Simulation summary

Q: What does r2SCAN+rVV10 give for a SmBiS3(100) slab (Pnma, no. 62)?
A: The surface energy is 0.48 J/m².

Q: What does DFT-r2SCAN give for the (100) surface of Ca8Ti7SiO24 (I4/m)?
A: The surface energy is 1.33 J/m².

Task: estimate the DFT-r2SCAN result for Fe5Al3 (Im-3m, no. 229).
Answer: volume 12.5 Å³ per atom

Q: What does r2SCAN+U give for Zr7RuMo8O32 (I-42m, no. 121)?
A: The density is 6.70 g/cm³ and the energy above competing phases is 60 meV/atom.

Task: estimate the DFT-r2SCAN result for Fe7Ni5 (Cmmm, no. 65).
Answer: energy of the cheapest swap of two unlike atoms -0.06 eV

Q: What does DFT-r2SCAN give for Ti4V7ReO28 (R3)?
A: The volume is 15.9 Å³ per atom.

Task: estimate the DFT-r2SCAN result for a Sc2RuSi2(20-1) slab (C2/m, no. 12).
Answer: surface energy 1.30 J/m²

Task: estimate the r2SCAN+rVV10 result for a Sc2GeSe4(100) slab (Fd-3m, no. 227).
Answer: surface energy 0.58 J/m²

Q: What does DFT-r2SCAN give for Nb2W3Mo4 (I4/mmm, no. 139)?
A: The density is 12.78 g/cm³, the energy above competing phases is 11 meV/atom, the cohesive energy is 6.67 eV/atom and the states at Fermi level is 0.51 per eV per atom.

Task: estimate the r2SCAN+rVV10 with independent particles and HSE06's gap result for BiAlTe (Pnma) (gap: HSE06, wavelength: 589, thickness: 500).
Answer: spread of the onset of absorption between polarisations 0.34 eV, absorption coefficient at 589 nm 13.82 per μm, limiting solar efficiency of a film 500 nm thick 28.0 % and electronic permittivity by independent particles 11.70

Task: estimate the DFT-r2SCAN result for GdFe4B (P6/mmm, no. 191).
Answer: net magnetic moment 0.23 μB per atom

In the lab, Fe0.75Rh0.25 (alloy) shows a saturation moment per atom of 2.39 μB (0 K).
Task: estimate the DFT-r2SCAN result for Fe3Rh (P4/mmm, no. 123).
Answer: largest atomic moment 3.15 μB, magnetisation 2.23 T, size of the spin polarisation at Fermi level 39 % and lead of parallel spins over the best other order 99 meV per magnetic atom

Task: estimate the r2SCAN+rVV10 result for Sr2AlSbO6 (Fm-3m, no. 225).
Answer: shear modulus 122 GPa and Young's modulus 299 GPa

Q: What does DFT-r2SCAN give for LuZnGe2 (P4/mmm, no. 123)?
A: The volume is 18.2 Å³ per atom.

Task: estimate the DFT-r2SCAN result for CuMg4O5 (I4/mmm, no. 139).
Answer: elongation of the equilibrium shape 1.11, flatness of the equilibrium shape 1, share of the equilibrium shape on its main form of face 69 %, mean surface energy of the equilibrium shape 0.97 J/m², formation energy of a 5 nm particle -2.411 eV per atom and sphericity of the equilibrium shape 0.81

Task: estimate the band alignment in G0W0 (on r2SCAN's bands) result for a CdAlSbTe(11-20) slab (R3m, no. 160) (against: CdTe).
Answer: ionisation energy by G0W0 5.88 eV, barrier for electrons from CdTe by G0W0 0.62 eV, barrier for holes from CdTe by G0W0 -0.41 eV and limiting barrier from CdTe by G0W0 -0.41 eV

Task: estimate the DFT-r2SCAN result for Ta5W2 (R-3m, no. 166).
Answer: formation energy -0.07 eV per atom

Experiment gives CrB2 (P6/mmm) a volume of 7.82 Å³/atom (diffraction).
Task: estimate the DFT-r2SCAN result for AlB2-type CrB2 (P6/mmm).
Answer: volume 7.8 Å³ per atom

Task: estimate the r2SCAN+rVV10 result for alpha-KNO3 (Pnma).
Answer: bulk modulus 23 GPa

Task: estimate the r2SCAN+rVV10 result for Sc3Ni6Zn2 (Im-3m, no. 229).
Answer: elongation of the equilibrium shape 1, flatness of the equilibrium shape 1, mean surface energy of the equilibrium shape 2.008 J/m², formation energy of a 5 nm particle -0.235 eV per atom and sphericity of the equilibrium shape 0.95

Q: What does DFT-r2SCAN give for CoNiAs (P-62m, no. 189)?
A: The computed band gap is 0.00 eV.

Q: What does DFT-HSE06 give for Ca3TeO6 (R-3)?
A: The computed band gap is 5.07 eV.

Task: estimate the DFT-r2SCAN result for Zr4Ni3Ir (Pmm2, no. 25).
Answer: density 8.90 g/cm³, energy above competing phases 9 meV/atom, cohesive energy 6.06 eV/atom and states at Fermi level 0.67 per eV per atom

Task: estimate the RPA, on RPBE's structures result for the (10-11) surface of ZrNiAl (P-62m) (sites: 1).
Answer: adsorption energy of CH3 in the RPA -0.33 eV

Task: estimate the r2SCAN+rVV10 result for Mn3CoSi4 (R3).
Answer: bulk modulus 192 GPa

Q: What does DFT-r2SCAN give for ordered Mg2In2.5Ga0.5 (P-1, no. 2)?
A: The formation energy is -0.09 eV per atom.

Task: estimate the DFT-r2SCAN result for enargite (Cu3AsS4).
Answer: energy of the cheapest swap of two unlike atoms 1.97 eV

Q: What does DFT-r2SCAN give for Ba8Zn7Pd(CO3)8F16 (P-6, no. 174) (no spin)?
A: The density is 5.05 g/cm³ and the cohesive energy is 5.23 eV/atom.

Q: What does r2SCAN+rVV10 give for RuGa31Sb8As24 (Cm)?
A: The formation energy is -0.32 eV per atom.

Q: What does DFT-HSE06 give for Mg2CdWO6 (R3, no. 146)?
A: The computed band gap is 4.32 eV.

Q: What does r2SCAN+rVV10 give for La4AuBr5 (C2/m, no. 12)?
A: The formation energy is -1.71 eV per atom.

Q: What does DFT-r2SCAN give for MoMnAs2 (Pmn21, no. 31)?
A: The largest atomic moment is 3.38 μB, the magnetisation is 0.55 T, the size of the spin polarisation at Fermi level is 9 % and the lead of parallel spins over the best other order is 139 meV per magnetic atom.